formula & space group & system & method & remark & top optical phonon [cm-1] & measured \\
\hline
ordered HgS$_{0.5}$Se$_{0.5}$ & P3m1 & - & PET-OMat-S (machine-learned potential) & without LO-TO splitting & 250 & - \\
WS2 & - & sheet & DFT (r2SCAN) & without LO-TO splitting & 436 & - \\
Mg$_{2}$CdZnO$_{4}$ & P3m1 & [1$\bar{1}$00]–[0001] shear strain: +2.25% & DFT (PBEsol) & without LO-TO splitting & 620 & - \\
In2O & Pn-3m & - & DFT (LDA) & without LO-TO splitting & 334 & - \\
HfMoN$_{2}$ & P$\bar{6}$m2 & - & PET-OMAD-S (machine-learned potential) & without LO-TO splitting & 565 & - \\
Sn$_{3}$N$_{4}$ & I$\bar{4}$3d & - & MACE-MPA-0 (machine-learned potential) & without LO-TO splitting & 655 & - \\
beta-SnSe & - & - & rev-vdW-DF2 & without LO-TO splitting & 159 & - \\
WMoS$_{2}$Se$_{2}$ & P$\bar{6}$m2 & under biaxial strain of +1.2% in the (0001) plane & rev-vdW-DF2 & without LO-TO splitting & 445 & - \\
BaLaTi$_{2}$O$_{6}$ & Fm$\bar{3}$m & - & SevenNet-0 (machine-learned potential) & without LO-TO splitting & 630 & - \\
In$_{4}$GaAl$_{2}$P$_{7}$ & R3m & - & SevenNet-0+D3(BJ) (machine-learned potential) & without LO-TO splitting & 420 & - \\
low cristobalite (SiO$_{2}$) & - & ε_[001] = -1%, uniaxial & DFT (PBE) & without LO-TO splitting & 1169 & unstrained SiO2 (P41212): highest zone-centre phonon = 1196 cm⁻¹ (powder, infrared spectroscopy) \\
HfSSe & P3m1 & - & PET-OMAD-S+D3(BJ) (machine-learned potential) & without LO-TO splitting & 309 & - \\
CuSnO$_{2}$ & P4mm & - & DFT (LDA) & without LO-TO splitting & 550 & - \\
smithsonite (ZnCO$_{3}$) & - & ε_[0001] = -1.2%, uniaxial & PET-MAD-S 1.6 (machine-learned potential) & without LO-TO splitting & 1392 & unstrained ZnCO3 (R-3c): highest zone-centre phonon = 1408 cm⁻¹ (powder, Raman) \\
ZnB12C2 & R-3m & - & PET-OMAD-S (machine-learned potential) & without LO-TO splitting & 1090 & - \\
NiCu$_{2}$Al$_{3}$ & P4/mmm & - & PET-OMat-S (machine-learned potential) & without LO-TO splitting & 348 & - \\